{"formula": "orthorhombic CuMnO2F2", "sg": "No. 65", "xc": "DFT-HSE06", "computed energy band gap [eV]": 0.00}
{"formula": "orthorhombic Pb3SnTe4", "sg": "No. 31", "xc": "r2SCAN shifted to the HSE06 gap with spin–orbit coupling", "refractive index extrapolated to infinite wavelength": 4.20, "electronic part of the relative permittivity (εel)": 17.7, "589 nm refractive index": 3.74, "static electronic birefringence": 1.466, "birefringence Δn at 589 nm": 0.673, "absorption threshold for vertical transitions at α = 1 μm⁻¹ [eV]": 0.81, "observed": "Sn0.25Pb0.75Te (alloy, Fm-3m): electronic permittivity = 38 (film, 300 K, infrared reflectivity)"}
{"formula": "tetragonal IrPdZn5", "sg": "No. 123", "xc": "DFT-r2SCAN", "absorptive part of the interband relative permittivity at 0.5 eV": 68, "absorptive part of the interband relative permittivity at 0.75 eV": 25, "absorptive part of the interband relative permittivity at 1 eV": 15, "absorptive part of the interband relative permittivity at 1.25 eV": 13, "absorptive part of the interband relative permittivity at 1.5 eV": 16, "absorptive part of the interband relative permittivity at 2 eV": 11}
{"formula": "Zr3TaSe8", "sg": "R-3m", "xc": "r2SCAN+rVV10", "resistivity–mean free path product along the worst axis [×10⁻¹⁶ Ω m²]": 95.5}
{"formula": "tetragonal Zr5H8", "sg": "No. 87", "xc": "DFT-r2SCAN", "number of interstitial electrons per formula unit": 0.30}
{"formula": "ScMgCo4B4", "sg": "P4/mmm", "xc": "DFT-r2SCAN", "smallest boron–boron separation d_min [Å]": 1.97, "first-neighbor distance r(Co–B) [Å]": 2.02, "first-neighbor distance r(Mg–B) [Å]": 2.64, "first-neighbor distance r(Sc–B) [Å]": 2.65}
{"formula": "tetragonal NaLaCd2O4", "sg": "No. 139", "xc": "DFT-r2SCAN", "first-neighbor distance r(Cd–O) [Å]": 2.40, "first-neighbor distance r(La–O) [Å]": 2.40, "first-neighbor distance r(Na–O) [Å]": 2.40}
{"formula": "NaAg2RhF8", "sg": "P-1", "xc": "DFT-HSE06", "computed energy band gap [eV]": 0.70}
{"formula": "orthorhombic NiZnSi", "sg": "No. 62", "xc": "DFT-r2SCAN", "L*": 77, "CIELAB a*": 0.00, "CIELAB b*": 4, "C* value in CIELAB color space": 4}
{"formula": "monoclinic Sn4Se3S2", "sg": "No. 12", "xc": "r2SCAN+rVV10", "resistivity–mean free path product along the worst axis [×10⁻¹⁶ Ω m²]": 48.5}
{"formula": "monoclinic C12H22Br2", "sg": "No. 15", "xc": "r2SCAN+rVV10", "cell volume per atom [A^3/atom]": 8.5}
{"formula": "monoclinic RbCuCl4", "sg": "No. 15", "xc": "r2SCAN+rVV10", "principal EFG component Vzz at the Rb site [×10²¹ V/m²]": 1.67, "asymmetry parameter of the electric field gradient at Rb": 0.61, "magnitude of e²qQ/h at the Rb site [MHz]": 5.39, "highest zero-field quadrupole resonance frequency of the Rb nuclei [MHz]": 2.86, "principal EFG component Vzz at the Cu site [×10²¹ V/m²]": -13.8, "asymmetry parameter of the electric field gradient at Cu": 0.03}
{"formula": "cubic ScNi3", "sg": "No. 221", "xc": "DFT-r2SCAN", "Sc 3d partial density of states at the Fermi level per eV per Sc atom": 0.17, "Ni 3d partial density of states at the Fermi level per eV per Ni atom": 0.81}
{"formula": "PdRhF6", "sg": "P21/c", "xc": "DFT-r2SCAN", "average partial charge on palladium by Bader partitioning [e]": 1.58, "average partial charge on rhodium by Bader partitioning [e]": 1.82, "average partial charge on fluorine by Bader partitioning [e]": -0.57}
{"formula": "Sr5IrAu", "sg": "C2/c", "case": "193Ir Mössbauer spectrum", "xc": "DFT-r2SCAN", "Ir Mössbauer isomer shift with respect to iridium metal [mm/s]": 2.99}
{"formula": "triclinic ZnNi2AsO6", "sg": "No. 1", "xc": "r2SCAN+U", "C24 [GPa]": -13.0, "C25 [GPa]": -3.0, "C26 [GPa]": 1.9, "C34 [GPa]": -5.6, "C35 [GPa]": -2.9, "C36 [GPa]": -3.8}
{"formula": "Mn5Co24", "sg": "I-43m", "xc": "DFT-r2SCAN", "modulus of rigidity (G) [GPa]": 69.2, "Young's modulus (Y) [GPa]": 185, "negative ratio of transverse to axial strain": 0.34, "volumetric mass density [g/cm3]": 8.52, "B [GPa]": 192, "universal elastic anisotropy index": 0.15}
{"formula": "monoclinic Ag2Mg3(AsO4)3", "sg": "No. 15", "xc": "DFT-r2SCAN", "me*[010] [m_0]": 21, "effective mass mn* for electrons 4° away from the a axis [m_0]": 22}
{"formula": "orthorhombic Tm2Te5", "sg": "No. 63", "xc": "r2SCAN+rVV10", "mean Tm Bader volume [Å³]": 16.4, "mean Te Bader volume [Å³]": 33.6}
{"formula": "orthorhombic TiV2P", "sg": "No. 63", "xc": "DFT-r2SCAN", "electronic density of states at the Fermi level N(EF) [per eV per atom]": 0.51}
{"formula": "cubic TaMoMn4", "sg": "No. 216", "xc": "DFT-r2SCAN", "electronic density of states at the Fermi level N(EF) [per eV per atom]": 1.03}
{"formula": "In2GaF5", "sg": "P4/mmm", "xc": "DFT-r2SCAN", "magnitude of e²qQ/h at the Ga site [MHz]": 32.3, "highest zero-field quadrupole resonance frequency of the Ga nuclei [MHz]": 16.2}
{"formula": "Ba2Ag2TeSe2", "sg": "C2/m", "xc": "r2SCAN+rVV10 shifted to the HSE06 gap", "refractive index extrapolated to infinite wavelength": 2.57, "electronic part of the relative permittivity (εel)": 6.62, "589 nm refractive index": 2.94, "static electronic birefringence": 0.172, "birefringence Δn at 589 nm": 0.312, "absorption threshold for vertical transitions at α = 1 μm⁻¹ [eV]": 1.81}
{"formula": "orthorhombic BaCoAl4", "sg": "No. 51", "xc": "DFT-r2SCAN", "compression modulus [GPa]": 58}
{"formula": "WSi", "sg": "P213", "xc": "DFT-r2SCAN", "remark": "metallic, and in good metals electrons carry most of the heat", "electronic contribution to the thermal conductivity at 300 K (Wiedemann–Franz law) [W/m·K]": 8.9, "bulk-to-shear modulus ratio": 1.75, "longitudinal sound velocity [km/s]": 5.98, "transverse elastic wave velocity vt [km/s]": 3.41, "average sound speed v_avg [km/s]": 3.79, "characteristic Debye temperature Θ [K]": 464, "amorphous limit of the lattice thermal conductivity [W/m·K]": 1.2}
{"formula": "tetragonal La2Ni4AgSn3", "sg": "No. 115", "xc": "DFT-r2SCAN", "Re(ε) at 633 nm": -3.0, "ε2 at 633 nm": 14}
{"formula": "monoclinic Li4PdZrO6", "sg": "No. 5", "xc": "DFT-r2SCAN", "mean Li Bader volume [Å³]": 3.0, "mean Pd Bader volume [Å³]": 10.8, "mean Zr Bader volume [Å³]": 9.8, "mean O Bader volume [Å³]": 13.7}
{"formula": "monoclinic CoIrSb6", "sg": "No. 12", "xc": "DFT-HSE06", "computed energy band gap [eV]": 0.46}
{"formula": "tetragonal MgHf2Pt2", "sg": "No. 127", "xc": "DFT-r2SCAN", "resistivity–mean free path product along the worst axis [×10⁻¹⁶ Ω m²]": 19.9}
{"formula": "rhombohedral CaMnIn4O8", "sg": "No. 160", "xc": "r2SCAN+U", "d ln μ/d ln V of the magnetic moment μ": 0.04, "B [GPa]": 142}
{"formula": "cubic BaCa3Cu", "sg": "No. 221", "xc": "DFT-r2SCAN", "plasma energy [eV]": 2.79, "Fermi-surface rms average of vF [×10⁵ m/s]": 4.33, "product of electrical resistivity ρ and carrier mean free path λ [×10⁻¹⁶ Ω m²]": 28.6, "current spin polarization [%]": 22}
{"formula": "tetragonal Ca5In4Sb5", "sg": "No. 104", "xc": "r2SCAN+rVV10", "DOS at the Fermi level (SOC included) [per eV per atom]": 0.55}